PBE predicts that ordered Hf0.25Zr0.25Ti0.5O2 in C222, #21 (-1.5% strain applied along the [010] axis) (remark: doubtful) has a mean electron effective mass of 0.78 m_e. PBEsol predicts that BiRuFe2O6 in R3 (+1% biaxial strain in the (0001) plane) (remark: doubtful) has a volume of 11.3 Å³/atom. SCAN predicts that pyrochlore Mn2Y2O7 has a net magnetic moment of 0.55 μB/atom. Experiment gives it a saturation moment per atom of 0.4818 μB (powder, 5 K, magnetization versus field). PBE0@PBE gives LuZn3PAs2 in P-6m2 (-1% uniaxial strain along [0001]) a calculated smallest direct gap of 2.355 eV. PBE gives ordered CdS0.2Se0.4Te0.4 in R3m, #160 (-4.5% (0001) biaxial strain) a lattice constant a of 4.265 Å, a lattice constant c of 56.83 Å, a density of 5.605 g/cm³, a mean distance to the nearest neighbour of 2.651 Å, a shortest distance from Se to its first shell of neighbours of 2.650 Å and a longest distance from Se to its first shell of neighbours of 2.669 Å. PET-MAD-S 1.6 (machine-learned potential) gives YSc5N6 in Pmmm (-1.6% biaxial strain in the (001) plane) a volume of 11.6 Å³/atom. LDA predicts that Ba2TiZrO6 in P4/mmm (at 4.5 GPa) (remark: doubtful) has a mean electron effective mass of 0.65 m_e. PBE predicts that ordered Ba0.5Sr0.5Hf0.5Ti0.5O3 in P4/nmm, #129 has an energy relative to the F-43m order of 8.914 meV/atom. r2SCAN gives ordered ZnIn0.5Al1.5O4 in R-3m, #166 (under 8 GPa pressure) a lattice constant a of 5.706 Å, a lattice constant c of 14.68 Å, a density of 5.472 g/cm³, a mean distance to the nearest neighbour of 1.921 Å, a shortest distance from Zn to its first shell of neighbours of 1.945 Å and a longest distance from Zn to its first shell of neighbours of 2.001 Å. PBE gives HfZr3O8 in C2/c a mean electron effective mass of 0.88 m_e. PBEsol gives Ni2PtPdO4 in C2/m, #12 a density of states within about 0.2 eV of the Fermi level of 0.662 states/eV per atom. HSE06@PBE gives a sheet of WSSe (-2.4% biaxial strain in its plane) (remark: doubtful) an ionization energy of 5.89 eV. LDA gives MnP2O7 in P63/m, #176 (spin-polarized, FM) a largest spin moment on one atom of 2.814 μB. PBE+D3(BJ) gives ordered Al0.5Ga0.5N in Amm2, #38 a volume of 12.5 Å³/atom. PBEsol predicts that MnMo in Pm-3m, #221 has a volume of 12.9 Å³/atom. PBE predicts that Re3B in Cmcm, #63 has a longest distance from Re to its first shell of neighbours of 2.247 Å. PBE predicts that hexagonal lanthanum chloride in P63/m, #176 (+1.2% (0001) biaxial strain) has a lowest optical phonon at the zone centre (negative if imaginary) of 76.58 cm⁻¹, a mean electronic relative permittivity of 3.696, a long-wavelength refractive index (mean over directions) of 1.923 and a birefringence (extraordinary less ordinary index) of 0.100. In the lab, unstrained LaCl3 (P63/m) shows a refractive index of 1.9 (at 335 nm, at emission peak wavelength). In the lab, unstrained LaCl3 (hexagonal, P63/m) shows an electronic permittivity of 3.71 (single crystal, along c, IR reststrahlen reflection fit). PBE gives rhombohedral aluminum carbide (+2.4% strain applied along the [1-100] axis) a lattice constant c of 25.06 Å, a density of 2.891 g/cm³, a mean distance to the nearest neighbour of 1.976 Å, a shortest distance from C to its first shell of neighbours of 1.927 Å, a longest distance from C to its first shell of neighbours of 2.243 Å and a mean transverse strain of -0.508 %. In the lab, unstrained Al4C3 (D7_1, R-3m) shows a = 3.338, c = 25.117 Å. In the lab, unstrained Al4C3 (R-3m) shows a density of 2.99 g/cm³ (theoretical density). PBEsol gives PbMgO2 in P4/nmm, #129 a calculated smallest direct gap of 1.755 eV. PBEsol predicts that cubic perovskite PbMoO3 in Pm-3m has a density of 9.286 g/cm³, a mean distance to the nearest neighbour of 2.152 Å, a lattice constant a of 3.975 Å and a mean distance from the Pb site to its 12 nearest neighbours of 2.811 Å. As measured, it has a = 3.999 Å (neutron powder diffraction at room temperature). HSE06 predicts that ordered Hf0.5Zr0.25Ti0.25O2 in C222, #21 ((001) biaxial strain, ε∥ = +1.5%, ε⊥ = 0) has a calculated smallest direct gap of 4.571 eV. GFN1-xTB (tight binding) gives ZrTi4N5 in I4/m (-3% uniaxial strain along [100]) an energy relative to the unstrained cell of 8.543 meV/atom and a uniaxial stress, positive in tension of -10.09 GPa. PBEsol predicts that AuCu in P4/mmm, #123 (lattice parameters set to CuIn values) (remark: doubtful) has a mean Fermi velocity of 8.923 10⁵ m/s. MACE-MPA-0+D3(BJ) (machine-learned potential) predicts that ZrCl4 in P2/c (at 6 GPa) has a volume of 22.8 Å³/atom. Experiment gives ZrCl4 (P2/c) at ambient pressure a volume of 27.82 Å³/atom (diffraction). PBEsol predicts that MgPbSeTe in R3m, #160 has a hole mass (harmonic mean over directions) of 0.279 m_e. PW91 gives rock-salt silver bromide ((111) biaxial strain, ε∥ = +1%, ε⊥ = 0) a lowest optical phonon at the zone centre (negative if imaginary) of 62.90 cm⁻¹. PBEsol+D3(BJ) gives ordered Ga0.75Al0.25Te0.125Se0.875 in P3m1, #156 (+1% (10-10) biaxial strain) a calculated band gap of 0.45 eV. PBEsol gives Al2RhLi in Fm-3m, #225 (+2% (001) biaxial strain) a density of 5.006 g/cm³, a mean distance to the nearest neighbour of 2.605 Å, a shortest distance from Rh to its first shell of neighbours of 2.605 Å, a longest distance from Rh to its first shell of neighbours of 2.605 Å and a strain normal to the (001) plane of -2.440 %. MACE-MPA-0 (machine-learned potential) predicts that NiAs2 (nickel diarsenide) in Fm-3m, #225 (ε = +1.5% along [110], all other strain components zero) has an energy relative to the unstrained cell of 1.678 meV/atom and a uniaxial stress, positive in tension of 2.057 GPa. PET-OMat-S+D3(BJ) (machine-learned potential) predicts that Li8HfO6 in R-3 has a lowest optical phonon at the zone centre (negative if imaginary) of 202.7 cm⁻¹. PET-OMat-S (machine-learned potential) predicts that NiRuNbSi2 in I-4m2, #119 has a formation energy of -0.48 eV/atom. PET-OMAD-S (machine-learned potential) predicts that SnInLi2 in Fm-3m, #225 (under 6 GPa pressure) has a lowest optical phonon at the zone centre (negative if imaginary) of 106.4 cm⁻¹.